[PET-OMat-S (machine-learned potential)] BaLi2GeS4 (I-4): mean atomic volume = 26.1 Å^3/atom
[r²SCAN] Rb2I3BrF2 (Cmcm), Amm2 order with 50% unlike pairs: mean atomic volume = 34.3 Å^3/atom
[GGA-PBEsol] Fe14AlSn (Cmmm), -1% biaxial strain in the (010) plane: mean atomic volume = 11.4 Å^3/atom
[optB88-vdW] Sc4Po3Te (Pm-3m): mean atomic volume = 27.7 Å^3/atom
[PET-OMat-S+D3(BJ) (machine-learned potential)] Al3GaBP5 (Cm): mean atomic volume = 18.2 Å^3/atom
[rSCAN] Al3NiRh (P3m1): mean atomic volume = 14.4 Å^3/atom
[GGA-PBEsol] AlPb2NbO6 (Amm2): mean atomic volume = 12.2 Å^3/atom
[r²SCAN] MoRh (P4/mmm), -1.6% biaxial strain in the (001) plane: mean atomic volume = 14.2 Å^3/atom
[r²SCAN+rVV10] V2GaB (P63/mmc): mean atomic volume = 12.3 Å^3/atom
[SevenNet-l3i5 (machine-learned potential)] ordered GeSe0.25S0.25Te0.5 (I-4): mean atomic volume = 27.3 Å^3/atom
[r²SCAN+D3(BJ)] HfSn4Se10 (P-3m1), -1.5% biaxial strain in the (0001) plane: mean atomic volume = 25.6 Å^3/atom
[r²SCAN] In2Al4As5Bi (P3m1), -0.75% biaxial strain in the (0001) plane: mean atomic volume = 25.8 Å^3/atom
[MACE-MPA-0 (machine-learned potential)] Ta (Fm-3m): mean atomic volume = 18.6 Å^3/atom [experiment: Ta (P-421m): volume 18.44 Å³/atom (295 K, diffraction)]
[r²SCAN] NbW2Mo3Co7 (R3m), -1.2% biaxial strain in the (0001) plane: mean atomic volume = 12.8 Å^3/atom
[optB86b-vdW] Co3Si (Pm-3m), spins ferromagnetic: mean atomic volume = 10.3 Å^3/atom
[GGA-PBEsol] ordered Mg0.2Hg0.8S0.2Te0.8 (Imm2): mean atomic volume = 32.1 Å^3/atom